| Crystal | Symmetry | Method | Remark | Result | experiment |
|---|---|---|---|---|---|
| zirconium molybdenum oxide ZrMo₂O₈ | C2/m | r2SCAN+rVV10 | - | magnetization M 0.0 Bohr magnetons per atom | - |
| magnesium zinc telluride Mg₂Zn₃Te₅ | C2 | DD-r2SCANH with spin-orbit coupling | - | DD-r²SCANH direct–fundamental gap difference Eg,dir − Eg 0.00 eV | - |
| zirconium titanium oxide ZrTi₂O₆ | P1 | r²SCAN | - | average volume per atom 11 Å3/atom | - |
| L10 MnGa(110) surface | - | r²SCAN | - | E_surf 1.3 J m⁻² | - |
| magnesium tungsten oxide MgW₃O₉ | P3̄m1 | r²SCAN | - | magnetization M 0.0 Bohr magnetons per atom | - |
| Sc-Rh compound Sc₃Rh₄ | R3̄ | r2SCAN+rVV10 | - | formation energy per atom -0.9 eV/atom | - |
| Cd₅Te₄S | R3m | Boltzmann equation in r2SCAN | - | r2SCAN BTE coherent share of κ_lat at 300 K 3.00 %; κL,max/κL,min at 300 K (r2SCAN, BTE) 1.04; r2SCAN BTE phonon thermal conductivity κph in the direction of poorest heat conduction at 300 K 3.51 W m⁻¹ K⁻¹; mean ratio of phonon line width to phonon frequency at 300 K (DFT-BTE, r2SCAN) 3.10 %; avg. lattice thermal conductivity (LTC) at 300 K with the r2SCAN meta-GGA 3.6 W m⁻¹ K⁻¹ | - |
| Ti3AlC | P4/mbm | r²SCAN | - | electrical resistivity at 300 K 40 uOhm cm | - |
| palladium zirconium fluoride PdZrF₆ | R3̄ | r²SCAN | - | average volume per atom 15 Å3/atom | - |
| cadmium beryllium sulfide CdBeS₂ | I4̄2d | r2SCAN+rVV10 | - | density ρ 4.09 g cm⁻³; energy relative to competing phases 29 meV atom⁻¹; atomization energy per atom 3.82 eV/atom | - |
| Dy-Ni-Sn compound Dy₃NiSn₃ | C2/m | r²SCAN | - | density ρ 8.81 g cm⁻³; energy relative to competing phases 17 meV atom⁻¹; density of states at the Fermi level 0.50 per eV per atom | - |
| Th₂SeI₂ | R3̄m | rev-vdW-DF2 | - | density ρ 7.91 g cm⁻³; energy relative to competing phases 19 meV atom⁻¹; density of states at the Fermi level 0.53 per eV per atom | - |
| Ca2MnTiO6 | P21/c | HSE06 | without scattering by spins | phonon thermal conductivity along a at 300 K from the BTE with HSE06 force constants 6.41 W m⁻¹ K⁻¹; κph,b (300 K, HSE06 BTE) 6.26 W m⁻¹ K⁻¹; c-axis lattice thermal conductivity at 300 K from the Boltzmann transport equation with HSE06 6.62 W m⁻¹ K⁻¹; average isotopically pure lattice thermal conductivity at 300 K (BTE, HSE06) 6.53 W m⁻¹ K⁻¹; HSE06 BTE lattice thermal conductivity κL in the best-conducting direction at 300 K 6.84 W m⁻¹ K⁻¹ | - |
| rubidium copper vanadium sulfide RbCu₂VS₄ | Ama2 | r²SCAN | - | magnetization M 0.0 Bohr magnetons per atom | - |
| calcium titanium oxide Ca₃Ti₂O₇ | I4/mmm | DD-RSH-CAM | - | calculated band-gap energy 4.6 eV | Ca3Ti2O7 (Cmc21): band gap 3.94 eV (single crystal, 300 K, optical absorption) |
| thorium selenide Th₂Se₅ | Pbcn | HSE06 | - | calculated direct band gap 1.33 eV | - |